According to PBEsol, honeycomb lithium iridate has a lattice parameter a of 4.952 angstrom, a cell length b of 8.966 angstrom, a c-axis length of 5.093 angstrom and a ∠(a, c) of 108.62 °. Experiment gives Li2IrO3 (C2/m) a = 5.175, b = 8.936, c = 5.119 Å (single crystal, 295 K, single-crystal X-ray diffraction, on the paper's own axes).
According to r2SCAN+D3, rhombohedral bismuth ferrite has a rigidity modulus μ of the isotropic aggregate of 41.7 GPa, an aggregate Young's modulus of 112 GPa, an aggregate Poisson's ratio of 0.342, a second-order elastic constant C$_{11}$ of 234 GPa, a second-order elastic constant C$_{12}$ of 130 GPa and a second-order elastic constant C$_{13}$ of 55.3 GPa. Experiment gives it a C11 of 215 GPa (by acoustic pump-probe spectroscopy, on a single crystal).
According to PBE0, rutile lead dioxide has a lattice parameter a of 4.973 angstrom and a c-axis length of 3.358 angstrom. In experiments on it, a = 4.93, c = 3.37 Å (rutile).
At the LDA level, strontium hydroxide (Sr(OH)$_2$) (#62) shows an E$_{form}$ of -2.1 eV atom⁻¹. Experiment gives it a formation enthalpy of -959 kJ/mol, or -1.988 eV/atom (298 K).
According to r²SCAN, α-magnesium antimonide has an E$_{form}$ of -0.5 eV atom⁻¹. In experiments on it, the formation enthalpy is -300.1 kJ/mol.
At the vdW-DF3-opt2 level, bcc tungsten shows a bulk modulus B$_0$ of 318 GPa. Experimentally, it has a bulk modulus of 311 GPa (293 K).
According to HSEsol, Li$_2$MoO$_3$(TeO$_3$) (#14) has a calculated band gap E$_g$ of 4.2 eV.
According to B3LYP, cesium sodium bismuth chloride (Cs$_2$NaBiCl$_6$) (#225) has a lattice parameter a of 11.131 angstrom. Experimentally, it has a = 10.839 Å (cubic double perovskite, single crystal, 300 K, X-ray diffraction).
At the G0W0@r2SCAN, plus r2SCAN's shift by spin-orbit coupling level, Zn$_2$MoO$_4$(TeO$_3$) (#4) (structure relaxed at the r²SCAN level) shows a calculated band gap E$_g$ of 5.8 eV.
According to vdW-DF2, NbAu$_2$ (#191) has an atomic volume of 19 Å³ per atom. Experiment gives it a volume of 16.89 Å³/atom (diffraction).
According to r2SCAN+rVV10, sillenite-type Bi$_{12}$GeO$_{20}$ has a second-order elastic constant C$_{33}$ of 140 GPa, a second-order elastic constant C$_{44}$ of 28.4 GPa and a second-order elastic constant C$_{66}$ of 28.4 GPa. In the lab, it shows a C44 of 25.52 GPa.
According to BEEF-vdW, cadmium silicon phosphide chalcopyrite has a rigidity modulus μ of the isotropic aggregate of 39.0 GPa, an aggregate Young's modulus of 99.4 GPa, an aggregate Poisson's ratio of 0.275, a second-order elastic constant C$_{11}$ of 115 GPa, a second-order elastic constant C$_{12}$ of 51.2 GPa and a second-order elastic constant C$_{13}$ of 58.9 GPa.
According to r2SCAN+rVV10, Heusler Co$_2$TiGa has a lattice parameter a of 5.799 angstrom. In experiments on it, a = 5.85 Å (Heusler).
According to RPBE, alpha-Sn (Fd-3m) has a bulk modulus B$_0$ of 32 GPa. When it is measured, the bulk modulus is 43 GPa (diamond cubic (alpha)).
At the vdW-DF-cx level, BaAg$_2$SnS$_4$ (#23) shows an E$_{form}$ of -0.8 eV atom⁻¹.
According to revTPSS, yellow-phase cesium lead iodide has a lattice parameter a of 10.669 angstrom, a cell length b of 4.856 angstrom and a c-axis length of 18.098 angstrom. In the lab, it shows a = 10.45, b = 4.796, c = 17.76 Å (295 K, diffraction, on the paper's own axes).